First-principles data

Formula  Symmetry  Case  experimental value  Functional  Remark  Result
2H-TaS2  P63/mmc  sheet, 4 layers  TaS2 (P63/mmc): work function = 5.6 eV  vdW-DF-cx  -  electron work function 6.02 eV
CsTlI2  P-3m1  (10-10) surface, t_film = 4.5 Å  -  HSE06@PBE  -  calculated electronic band gap 3.54 eV
brucite-type H2NiO2  -  atomically thin sheet, 3-layer slab  -  r2SCAN+rVV10  -  reciprocal of the direction-averaged inverse hole effective mass 1.117 m0; largest single-site spin moment (m_max) 1.689 μB
Sn4TeSSe6  Cm  -  -  PBE+D3(BJ)  -  V/N 25.8 A^3/atom
bct carbon  I4/mmm  (101) surface, 10.8 Å slab, dangling bonds saturated with H  -  DFT-LDA  -  slab thickness between the outermost non-H nuclei 9.358 Å; shortest distance between non-H atoms 1.497 Å
PtAl  P4/mmm  (101) surface, t_film = 12.8 Å  -  WC  doubtful: it includes the strain energy of another functional's geometry  specific surface energy 1.22 J m⁻²
Al5In3Ga4As12  P1  -  -  r²SCAN  doubtful: it includes the strain energy of another functional's geometry  enthalpy of formation -0.49 eV atom⁻¹
GaNbC2  P6_3mc  (10-10) surface, t_film = 5.9 Å  -  GGA-PBE  -  average nearest-neighbor distance 1.978 Å; geometric slab thickness excluding atomic radii 5.328 Å; minimum distance between any two atoms 1.928 Å
Mg3Cd  Pm-3m  (111) surface, t_film = 10.0 Å  -  GGA-PBE  -  DOS within ~0.2 eV of EF 0.457 states/eV per atom
In2GaAlP4  P3m1  Si substituting for Al, 1 in 4  -  r²SCAN  -  calculated ε(lowest unoccupied) − ε(highest occupied) 0.000 eV
WSSe  R3m  atomically thin sheet, 2-layer slab  WSSe (R3m): optical gap = 1.84 eV (film, 1 layer, photoluminescence band centre)  GLLB-SC  -  calculated electronic band gap 1.50 eV
In4TeSe2S  Pm  -  -  r2SCAN+D4  -  V/N 30.8 A^3/atom
tetragonal BaNi2As2  I4/mmm  (101) surface, 7.7 Å film  -  GGA-PBEsol  -  DOS within ~0.2 eV of EF 0.675 states/eV per atom
TaWS4  -  atomically thin sheet  -  GGA-PBE  -  lattice parameter a 3.273 Å; lattice parameter b 5.679 Å; average nearest-neighbor distance 2.436 Å; thickness between the outermost atoms 3.136 Å; average distance from Ta to its 6 nearest neighbors 2.465 Å
Sc2SeTe2  -  neutral Se-on-Te antisite defect (6-fold site) in a sheet, calculated in a cell of 35 atoms  -  GGA-PBEsol  doubtful  electron affinity (EA) 4.80 eV
Hf2Ta3C5  C2/m  neutral Ta monovacancy (site 2 of 2), 30 atoms per supercell, pure elements as reference  -  PET-MAD-S 1.6 (machine-learned potential)  -  E_form 5.40 eV
Nb2Cr2CN  P4mm  Zr substitutional on Nb (next to 4 C and 1 N), substitution level 1/8  -  r²SCAN  -  lattice parameter a 3.069 Å; lattice constant c 7.281 Å; average of the 5 shortest interatomic distances from the doping site 2.222 Å; atomic volume change ΔΩ/Ω0 1.270 %
orthorhombic indium monosulfide  Pnnm  (001) surface, t_film = 3.9 Å  bulk InS (Pnnm): smallest direct gap = 2.45 eV (single crystal, 290 K, electroreflectance)  r2SCAN+D4  -  calculated minimum vertical band gap 1.881 eV
MgGeTi2O6  R3  -  -  rev-vdW-DF2  -  V/N 11.1 A^3/atom
vanadium disilicide  -  (001) surface slab, about 10 Å thick, with niobium in place of the outermost vanadium  -  RPBE  -  DOS within ~0.2 eV of EF 0.634 states/eV per atom
ferroelectric orthorhombic zirconia  -  (100) surface, t_film = 8.0 Å  ZrO2 (monoclinic, P21/c): mean surface energy = 2.9 J/m² (surface enthalpy, hydrated surface, averaged over facets, calorimetry on nanoparticles)  rigid-ion Morse (force field)  doubtful: the cells may differ in a second way, such as a distortion that only some of them made, so their differences needn't come from the stated change  specific surface energy 2.11 J m⁻²
Sn3S2Se4  C2/m  -  -  PBE+D3(BJ)  -  reciprocal of the direction-averaged inverse hole effective mass 0.607 m0
Sr2PdPt3  R-3m  -  -  GGA-PBEsol  -  DOS within ~0.4 eV of EF 0.548 states/eV per atom; mixing energy relative to SrPt2 and SrPd2 in the Fd-3m structure -4.367 meV/atom
Cd2SeTe  P-4m2  neutral Te-on-Se antisite defect, calculated in a cell of 32 atoms  -  GGA-PBE  -  mean outward displacement of first-shell atoms from the defect site 0.131 Å; largest displacement of a host atom 0.132 Å
cubic boron arsenide  F-43m  -  volume = 13.63 Å³/atom (diffraction)  GGA-PBE  -  V/N 14.0 A^3/atom
boron nitride  F-43m  (110) surface, t_film = 5.1 Å  bulk BN (zincblende, F-43m): band gap = 6.4 eV (300 K)  DFT-LDA  -  calculated electronic band gap 2.45 eV
silver fluorosulfate  C2/m  -  -  PBE+D3(BJ)  -  me* 0.56 m0
KCdSb  P4/nmm  neutral Cd vacancy, 24-atom cell, from the pure elements  -  DFT-LDA  doubtful: it includes the strain energy of another functional's geometry  E_form 1.35 eV
NiCu6  C2/m  (100) surface, t_film = 8.4 Å  -  GGA-PBE  -  calculated electronic band gap 0.00 eV
Mg2CaCl6  C2/m  atomically thin sheet, 2-layer slab  -  HSE  -  ionisation energy 9.05 eV
mercury telluride  P3_221  In substitutional on Hg, substitution level 1/12  -  GGA-PBE  -  lattice parameter a 4.680 Å; lattice constant c 10.61 Å; average of the 2 shortest interatomic distances from the doping site 2.884 Å; atomic volume change ΔΩ/Ω0 -1.811 %
FeCoB2  Pmn2_1  (100) surface, t_film = 6.0 Å  -  GGA-PBEsol  -  average nearest-neighbor distance 1.917 Å; geometric slab thickness excluding atomic radii 4.406 Å; minimum distance between any two atoms 1.776 Å